Task: estimate the r2SCAN meta-GGA result for BaPdSbO6 (P312).
Answer: cell parameter a 5.254 Å, cell length c 5.840 Å, ρ_calc 5.489 g/cm³ and ⟨d_NN⟩ 2.059 Å

Q: What does HSE06+D3 give for SiSe2 (P-3m1)?
A: The cell parameter a is 3.458 Å, the cell length c is 6.258 Å, the ρ_calc is 4.768 g/cm³, the ⟨d_NN⟩ is 2.444 Å and the mean nearest-neighbour (NN) distance of selenium for a coordination number of 3 is 2.444 Å.
Measurements on SiSe2 (Ibam) find a density of 3.65 g/cm³.

Task: estimate the DFT (PBEsol) result for Pt2Au (Fmmm).
Answer: cell parameter a 3.942 Å, unit-cell parameter b 3.932 Å, cell length c 12.13 Å, ρ_calc 20.75 g/cm³, ⟨d_NN⟩ 2.768 Å and mean nearest-neighbour (NN) distance of gold for a coordination number of 12 2.829 Å

Q: What does r2SCAN meta-GGA give for SrIrRh (Imma)?
A: The cell parameter a is 5.287 Å, the unit-cell parameter b is 5.529 Å, the cell length c is 7.790 Å, the ρ_calc is 11.16 g/cm³ and the ⟨d_NN⟩ is 2.836 Å.

Q: What does r2SCAN meta-GGA give for ordered Sr0.25Ca0.75Ge (Cm) (-2% uniaxial strain along [100])?
A: The cell parameter a is 9.058 Å, the unit-cell parameter b is 8.137 Å, the cell length c is 5.964 Å, the ρ_calc is 4.070 g/cm³, the ⟨d_NN⟩ is 2.852 Å and the shortest center-to-vertex distance in the Ge coordination polyhedron is 2.585 Å.

Task: estimate the r2SCAN meta-GGA result for antiperovskite Sr3SnO (Pm-3m).
Answer: cell parameter a 5.146 Å, ρ_calc 4.843 g/cm³, ⟨d_NN⟩ 2.786 Å and mean nearest-neighbour (NN) distance of tin for a coordination number of 12 3.639 Å
In the lab, Sr3SnO (Pm-3m) shows a = 5.137 Å (300 K, synchrotron powder XRD) and a density of 4.78 g/cm³ (perovskite type).

Task: estimate the HSE06+D3 result for trigonal Se (P3121).
Answer: cell parameter a 4.568 Å, cell length c 4.899 Å, ρ_calc 4.442 g/cm³, ⟨d_NN⟩ 2.349 Å, shortest center-to-vertex distance in the Se coordination polyhedron 2.349 Å and maximum distance from Se to its first-shell neighbors 2.349 Å
In experiments on Se (P3121), a = 4.364, c = 4.959 Å (gray, hexagonal) and the density is 4.8 g/cm³ (hexagonal, 300 K).

Task: estimate the r2SCAN meta-GGA result for MoN2 (P-6m2) (at 5 GPa).
Answer: cell parameter a 2.892 Å, cell length c 3.871 Å, ρ_calc 7.340 g/cm³, ⟨d_NN⟩ 1.619 Å, shortest center-to-vertex distance in the N coordination polyhedron 1.389 Å and maximum distance from N to its first-shell neighbors 1.389 Å

Task: estimate the DFT (PBEsol) result for InAl2PAs2 (Imm2) (at 2 GPa).
Answer: cell parameter a 4.028 Å, unit-cell parameter b 12.03 Å, cell length c 5.686 Å, ρ_calc 4.215 g/cm³, ⟨d_NN⟩ 2.402 Å and shortest center-to-vertex distance in the In coordination polyhedron 2.519 Å

Q: What does HSE06 hybrid DFT give for AlIn3N2PAs (P1) (-3% uniaxial strain along [001])?
A: The cell parameter a is 5.383 Å, the unit-cell parameter b is 5.481 Å, the cell length c is 6.174 Å, the ρ_calc is 5.634 g/cm³, the ⟨d_NN⟩ is 2.132 Å and the shortest center-to-vertex distance in the In coordination polyhedron is 2.180 Å.

Task: estimate the r2SCAN meta-GGA result for Pb2SnS2Te (P3m1).
Answer: cell parameter a 4.320 Å, cell length c 10.60 Å, ρ_calc 7.029 g/cm³ and ⟨d_NN⟩ 2.980 Å

Task: estimate the r2SCAN meta-GGA result for PbGeTe4 (I422) (-0.5% biaxial strain in the (001) plane).
Answer: cell parameter a 6.884 Å, cell length c 7.889 Å, ρ_calc 7.021 g/cm³, ⟨d_NN⟩ 2.955 Å, shortest center-to-vertex distance in the Te coordination polyhedron 2.781 Å and maximum distance from Te to its first-shell neighbors 2.781 Å